Task: estimate the GAM result for a (110) slab of orthorhombic TaLaO4 (slab thickness = 7.6 Å) (remark: doubtful: it includes the strain energy of another functional's geometry).
Answer: surface energy 0.75 J/m²

Task: estimate the HSE12s result for Zr6C5 (C2/m).
Answer: density of states within about 0.4 eV of the Fermi level 0.216 states/eV per atom

Q: What does DFT (LDA) give for Pd2Ag7 (P-62m) (remark: doubtful: it includes the strain energy of another functional's geometry)?
A: The formation energy is 0.04 eV per atom.

Q: What does DFT-PBEsol give for GaSiO3 (P-31m)?
A: The hole mass (harmonic mean over directions) is 0.575 m_e, the shear modulus (Hill average) is 74.47 GPa, the Young's modulus (Hill average) is 191.6 GPa, the elastic constant C11 is 350.8 GPa and the elastic constant C12 is 101.9 GPa.

Task: estimate the DFT-r2SCAN result for a neutral Fe vacancy (site 6 of 6) in Fe14ZnGe (Cmmm) (32-atom cell) (remark: doubtful: the result may have an error that comes from the set-up or the analysis).
Answer: mean outward shift of the defect site's first shell of neighbours -0.041 Å

Task: estimate the DFT (LDA) result for Sb substituting for Se (3-fold site) in a sheet of ZrSe3 (16.7% Sb) (remark: doubtful: the cells may differ in a second way, such as a distortion that only some of them made, so their differences needn't come from the stated change).
Answer: work function 5.31 eV

Task: estimate the r2SCAN+rVV10+SOC result for In2Ti5Ta (I4/mmm).
Answer: density of states within about 0.4 eV of the Fermi level 1.169 states/eV per atom and energy of mixing from Ti3In and Ta3In in the P4/mmm structure -44.49 meV/atom

Q: What does DFT-PBEsol give for PbHgSSe (P3m1)?
A: The formation energy is -0.34 eV per atom.

Q: What does HISS+SOC give for the (11-20) surface of KZrTe2 (R3m) (4.1 Å film) (remark: doubtful: it includes the strain energy of another functional's geometry)?
A: The surface energy is 0.27 J/m².

Q: What does r2SCAN-L give for the point defect B_C in MoTaCN (P-3m1) (1 in every 8 substituted)?
A: The density of states within about 0.4 eV of the Fermi level is 0.321 states/eV per atom.

Task: estimate the DFT-PBEsol result for the point defect Ti_Zr (site 1 of 2) in ordered Hf0.2Zr0.8C (C2/m) (1 in every 12 substituted).
Answer: substitution energy 0.51 eV

Task: estimate the r2SCAN+SOC result for a (110) slab of InTlF3 (C2/m) (slab thickness = 4.2 Å).
Answer: electron affinity 3.07 eV

Task: estimate the DFT-HSE06 result for ZnSe (P4_2/mnm).
Answer: volume 24.3 Å³ per atom
As measured, ZnSe (F-43m) has a volume of 22.55 Å³/atom (diffraction).

Task: estimate the DFT-r2SCAN result for a (001) slab of ZnCu6Au5 (Immm) (slab thickness = 5.9 Å) (remark: doubtful).
Answer: density of states within about 0.2 eV of the Fermi level 0.386 states/eV per atom

Q: What does v2-sregTM give for the point defect B_i^× in Ti5Se8 (C2/m) (supercell of 26 atoms)?
A: The density of states within about 0.4 eV of the Fermi level is 0.641 states/eV per atom.

Task: estimate the DFT-HSE06 result for Zr3Sr2O8 (C2/m).
Answer: lattice constant a 11.85 Å, lattice constant b 6.561 Å and lattice constant c 5.481 Å